| crystal | space group | system | functional | remark | result | observed |
|---|---|---|---|---|---|---|
| hafnium titanium silicide HfTi2Si2 | #139 | - | DFT (PBE) | - | cell volume per atom 17 Å^3/atom | - |
| FeNi intermetallic | #166 | - | PET-OMat-S (machine-learned potential) | - | cell volume per atom 11 Å^3/atom | FeNi (P4/mmm): volume 11.49 Å³/atom (diffraction) |
| Zn2HgTe3 | Imm2 | - | Stillinger-Weber (force field) | - | cell volume per atom 30 Å^3/atom | - |
| rock-salt LuS | Fm-3m | - | PET-OMAD-S (machine-learned potential) | without LO-TO splitting | highest-frequency Γ mode without LO–TO splitting 241 cm-1 | - |
| GaB4As5 | #8 | - | PET-OMAD-S (machine-learned potential) | - | E_form 0.0 eV/atom | - |
| Ga4PAs3 | #7 | +2% biaxial strain in the (010) plane | DFT (r2SCAN) | - | computed lowest direct band-gap energy E_dir 0.937 eV | Ga4PAs3 (alloy, F-43m): band gap 1.72 eV (film, photoluminescence) |
| ZnGeN2 | #187 | - | LDA (VWN) | - | computed E_g 0.0 eV | ZnGeN2 (beta-NaFeO2-type orthorhombic, Pna21): band gap 3.4 eV (powder, UV-vis diffuse reflectance) |
| In3PAs2 | #119 | - | DFT (PBE) | - | bulk modulus 52 GPa | - |
| hafnium tin oxide Hf3SnO8 | #25 | - | HSE06@PBE | - | computed lowest direct band-gap energy E_dir 4.273 eV | - |
| MnAl intermetallic | #221 | - | RPBE | not the ground state | net magnetic moment μ 0.0 μB/atom | - |
| barium arsenide Ba4As3 | #220 | - | DFT (PBEsol) | - | E_form -1.0 eV/atom | - |
| Al6P2As3Sb | Cm | +0.8% uniaxial strain along [001] | DFT (PBE) | - | lowest q = 0 optical phonon frequency ν_opt (minus sign if imaginary) 74.81 cm-1 | - |
| Si6GeSn5 | #156 | - | GFN1-xTB (tight binding) | - | cell volume per atom 26 Å^3/atom | - |
| ZrNiCu intermetallic | #189 | -0.75% uniaxial strain along [1-100] | DFT (PBE) | - | cell volume per atom 15 Å^3/atom | - |
| ScTaO4 | P-4m2 | - | LDA (VWN) | - | computed lowest direct band-gap energy E_dir 2.900 eV | - |
| Ge3Sn3N8 | R-3m | - | DFT (PBEsol) | without LO-TO splitting | highest-frequency Γ mode without LO–TO splitting 751 cm-1 | - |